| Formula | Symmetry | System | Method | Remark | Result | observed |
|---|---|---|---|---|---|---|
| Mg2Co3Ga | R-3m | biaxially strained by +1% in the (0001) plane | r²SCAN+rVV10 | - | DOS within ~0.2 eV of E_F 0.339 states/eV per atom; spin polarization P close to the Fermi level -22.03 %; maximum atom-resolved spin moment 1.614 Bohr magnetons; E_strain 2.425 meV per atom; avg. in-plane stress (+ = tension) 2.731 GPa | - |
| InAl3N3As | R3m | biaxially strained by +1.5% in the (0001) plane, cell otherwise fixed | DFT (r2SCAN) | - | DOS within ~0.2 eV of E_F 0.095 states/eV per atom; E_strain 5.498 meV per atom; avg. in-plane stress (+ = tension) 4.084 GPa | - |
| Mg6Pd2Zn | P-3m1 | - | r²SCAN+SOC | - | DOS within ~0.2 eV of E_F 0.281 states/eV per atom | - |
| corundum V2O3 | R-3c | biaxially strained by +2% in the (11-20) plane, cell otherwise fixed | DFT (PBEsol) | - | DOS within ~0.2 eV of E_F 0.306 states/eV per atom; spin polarization P close to the Fermi level 23.87 %; maximum atom-resolved spin moment 0.894 Bohr magnetons; E_strain 13.51 meV per atom; avg. in-plane stress (+ = tension) 11.00 GPa | unstrained V2O3 (R-3c): ordered moment = 1.2 μB (for V) |
| Pt8Sn | I4/mmm | - | HSE03 | - | DOS within ~0.2 eV of E_F 0.816 states/eV per atom | - |
| MoCu2 | C2/c | - | DFT (PBEsol) | - | DOS within ~0.2 eV of E_F 0.676 states/eV per atom; shear modulus (VRH average) 42.79 GPa; VRH-averaged elastic modulus E 120.0 GPa; Drude plasma energy ħω_p averaged over directions 3.514 eV; ρ_0λ averaged over transport directions 13.62 10⁻¹⁶ Ω m²; polycrystalline Poisson's ratio ν (Hill average) 0.402 | - |
| ScAgPb | F-43m | - | rSCAN | - | DOS within ~0.2 eV of E_F 0.140 states/eV per atom | - |
| SrPdCu4 | F-43m | - | HISS+SOC | - | DOS within ~0.2 eV of E_F 0.181 states/eV per atom | - |
| Cd4Al | Immm | - | DFT (r2SCAN) | doubtful | DOS within ~0.2 eV of E_F 0.311 states/eV per atom | - |
| Ti6HfAl | P-6m2 | biaxially strained by -0.5% in the (0001) plane | hybrid DFT (HSE06) | - | DOS within ~0.2 eV of E_F 0.563 states/eV per atom; E_strain 0.702 meV per atom; avg. in-plane stress (+ = tension) -1.310 GPa | - |
| WMoNi2 | Pm | - | DFT (PBEsol) | - | DOS within ~0.2 eV of E_F 0.884 states/eV per atom; shear modulus (VRH average) 82.38 GPa; VRH-averaged elastic modulus E 224.7 GPa; Drude plasma energy ħω_p averaged over directions 5.493 eV; ρ_0λ averaged over transport directions 7.402 10⁻¹⁶ Ω m²; polycrystalline Poisson's ratio ν (Hill average) 0.364 | - |
| NaPd2 | Fd-3m | - | hybrid DFT (HSE06) | - | DOS within ~0.2 eV of E_F 0.415 states/eV per atom; shear modulus (VRH average) 41.00 GPa; VRH-averaged elastic modulus E 105.6 GPa; elastic constant C11 126.9 GPa; elastic constant C12 61.03 GPa; elastic constant C44 47.46 GPa | - |
| Pd3Cu2Ge | Cmmm | -3% uniaxial strain along [010] | hybrid DFT (HSE06) | - | DOS within ~0.2 eV of E_F 0.198 states/eV per atom; E_strain 4.283 meV per atom; axial stress under uniaxial loading (tensile positive) -3.227 GPa | - |
| SnGe | F-43m | under 0.5 GPa pressure | WC | - | DOS within ~0.2 eV of E_F 0.044 states/eV per atom | - |
| TiZrMoIr | F-43m | on the lattice of TiTaMoIr | hybrid DFT (HSE06) | - | DOS within ~0.2 eV of E_F 0.544 states/eV per atom; average Fermi velocity 5.139 10⁵ m/s | - |
| Ba2N2Br | C2/c | ε = -2.4% along [100], all other strain components zero | HISS | - | DOS within ~0.2 eV of E_F 0.145 states/eV per atom; E_strain 3.260 meV per atom; axial stress under uniaxial loading (tensile positive) -1.778 GPa | - |
| BaSrTiNbO6 | F-43m | in the unit cell of BaSrZrNbO6 | OFR2 | - | DOS within ~0.2 eV of E_F 0.247 states/eV per atom | - |
| Pt2SSe3 | Cm | under 6 GPa pressure | HSE06+D3(BJ) | - | DOS within ~0.2 eV of E_F 0.093 states/eV per atom | - |
| Au3Ag4 | Immm | - | hybrid DFT (HSE06) | - | DOS within ~0.2 eV of E_F 0.205 states/eV per atom | - |
| Rh2Sn3Si | Fmm2 | - | TPSS | - | DOS within ~0.2 eV of E_F 0.393 states/eV per atom | - |
| CaMgAgY | F-43m | uniaxial [110] strain of +3.6% | DFT-LDA | - | DOS within ~0.2 eV of E_F 0.782 states/eV per atom; average Fermi velocity 3.936 10⁵ m/s | - |
| La2MnCoSi6 | Amm2 | -0.75% biaxial strain in the (001) plane | r²SCAN+SOC | - | DOS within ~0.2 eV of E_F 0.406 states/eV per atom; E_strain 1.315 meV per atom; avg. in-plane stress (+ = tension) -1.630 GPa | - |
| IrPdSi | F-43m | - | SOGGA | - | DOS within ~0.2 eV of E_F 0.343 states/eV per atom; average Fermi velocity 8.695 10⁵ m/s; shear modulus (VRH average) 88.57 GPa; VRH-averaged elastic modulus E 236.7 GPa; elastic constant C11 431.4 GPa; elastic constant C12 145.7 GPa | - |
| MgSnTe2 | R-3m | - | DFT-LDA | - | DOS within ~0.2 eV of E_F 0.051 states/eV per atom | - |
| body-centered cubic Ta | - | uniaxial [001] strain of +2% | DFT (r2SCAN) | - | DOS within ~0.2 eV of E_F 1.284 states/eV per atom; average Fermi velocity 6.074 10⁵ m/s; Drude plasma energy ħω_p averaged over directions 8.792 eV; intraband plasma energy for polarisation parallel to the basal plane 8.893 eV; free-carrier plasma energy in the c direction 8.588 eV; ρ_0λ averaged over transport directions 4.365 10⁻¹⁶ Ω m² | unstrained Ta (Im-3m): plasma energy = 6.2 eV, plasma energy = 7.2 eV (295 K, Drude fit) |
| Rh2Ga2Ge | P-3m1 | on the lattice of Co2Ga2Ge | AM05 | - | DOS within ~0.2 eV of E_F 0.354 states/eV per atom | - |
| Cd8Al | I4/mmm | - | HSE03 | - | DOS within ~0.2 eV of E_F 0.309 states/eV per atom | - |
| ZrFe5 | F-43m | at 5 GPa | optB88-vdW | - | DOS within ~0.2 eV of E_F 0.992 states/eV per atom; spin polarization P close to the Fermi level -28.75 %; maximum atom-resolved spin moment 2.764 Bohr magnetons | - |
| WRu3 | Cmmm | in the unit cell of WMo3 | DFT-LDA | - | DOS within ~0.2 eV of E_F 1.839 states/eV per atom; average Fermi velocity 2.690 10⁵ m/s | - |
| SrSi2 | P6_3/mmc | - | DFT (r2SCAN) | - | DOS within ~0.2 eV of E_F 0.253 states/eV per atom; Drude plasma energy ħω_p averaged over directions 4.173 eV; intraband plasma energy for polarisation parallel to the basal plane 4.349 eV; ρ_0λ averaged over transport directions 22.50 10⁻¹⁶ Ω m²; (ρλ)_ab 21.09 10⁻¹⁶ Ω m²; c-axis resistivity scaling figure of merit (ρ_0λ) 25.95 10⁻¹⁶ Ω m² | - |
| Ta3Sn | Pm-3n | -3.6% biaxial strain in the (001) plane | optB88-vdW | - | DOS within ~0.2 eV of E_F 1.001 states/eV per atom; E_strain 52.17 meV per atom; avg. in-plane stress (+ = tension) -13.85 GPa | - |
| ZrTaTi2Ge2 | P4mm | - | hybrid DFT (HSE06) | - | DOS within ~0.2 eV of E_F 0.514 states/eV per atom | - |